Computed values

crystal, symmetry, system, theory, result, experimental value
Mn2CoB2, P4/mbm, "double counting: fixed, bands: r2scan, kelvin: 600", r2SCAN+DMFT at 600 K with a fixed double counting, "percentage of magnetic-ion-derived states at the poorer edge of the DMFT gap Eg, reported as 0 if Eg is zero or set by a wide band 0.00 %", -
BeHg3Te4, "I-42m, No. 121", -, HSE06, calculated band gap Eg 0.87 eV, -
CoSc2, "I4/mcm, No. 140", -, r2SCAN, density ρ 4.39 g/cc; energy relative to the most stable decomposition products 65 meV atom⁻¹; cohesive energy Ec 4.38 eV per atom; DOS at EF 0.97 per eV per atom, -
Li2Mo4O13, P-1, -, r2SCAN+U, atomic volume 13.2 Å^3/atom, "Li2Mo4O13 (P21): volume 13.11 Å³/atom (153 K, diffraction)"
MnV2Si6(131) slab, "C222, No. 21", -, r2SCAN, γ_surf 1.82 J/m2, -
Cr3NaO8, "C2/m, No. 12", -, r2SCAN+U, shear modulus G 31 GPa; elastic modulus 75 GPa, -
P, C2/m, (001) surface, r2SCAN+D4, γ_surf 0.12 J/m2, -
Fe13Ge2(011) slab, "P-1, No. 2", -, r2SCAN, γ_surf 2.09 J/m2, -